Computed values

TM predicts that LuGaCl6 (space group C2) has a calculated smallest direct gap of 3.848 eV.

revM06 predicts that SrHOF (space group P63mc) (under +1.5% shear between [1-100] and [11-20]) has a calculated smallest direct gap of 8.218 eV.

HSE gives Cd2TeSO8 (space group P-4m2) a calculated smallest direct gap of 3.919 eV.

PBEsol0 predicts that LiZnInSe3 (space group Cm) has a calculated smallest direct gap of 2.861 eV.

DD-PBE0 predicts that 36H-SiC (-2.25% (0001) biaxial strain) (remark: doubtful: the cell may not be fully relaxed) has a calculated smallest direct gap of 3.861 eV. As measured, unstrained SiC (cubic, F-43m) has a smallest direct gap of 6.0 eV (300 K).

non-SCC DFTB+LJ (tight binding) gives C24H12 (space group P21/c) a calculated smallest direct gap of 2.964 eV. Measurements on C24H12 (P21/c) find an optical gap of 2.8 eV (film, 100 nm, electron energy-loss spectroscopy).

PBE0 gives C18H16Cl2N4O2Se2 (space group P-1) a calculated smallest direct gap of 3.866 eV.

HSE06+D3(BJ) predicts that C6H16ClIN2Zn (space group C2/c) (at 2 GPa) has a calculated smallest direct gap of 6.060 eV.

GGA-PBEsol predicts that Ru4Si3Ge (space group R3) (+2.4% axial strain along [1-100] at fixed cross-section) (remark: doubtful: the gap is so narrow that the bands may be crossed or inverted) has a calculated smallest direct gap of 0.282 eV.

DD-RSH-CAM predicts that InNbO4 (space group P2/c) (+2% (001) biaxial strain) has a calculated smallest direct gap of 5.907 eV.

M06-SX gives Ba2Ag4Sn2SeS5Te2 (space group P1) a calculated smallest direct gap of 1.486 eV.

rVV10 gives C2HBr5 (space group Pnma) (at 1.5 GPa) a calculated smallest direct gap of 2.434 eV.

HSE06@PBE predicts that KSnSb (space group P63mc) has a calculated smallest direct gap of 0.495 eV.

DD-r2SCANH gives LaBiAl2O6 (space group P4/mmm) a calculated smallest direct gap of 5.000 eV.

CAM-B3LYP predicts that Cu2CdGeTe4 (space group I-42m) (+1.5% shear strain between [110] and [001]) has a calculated smallest direct gap of 2.911 eV.

r²SCAN predicts that KBi2NbS6 (space group C2/m) has a calculated smallest direct gap of 0.887 eV.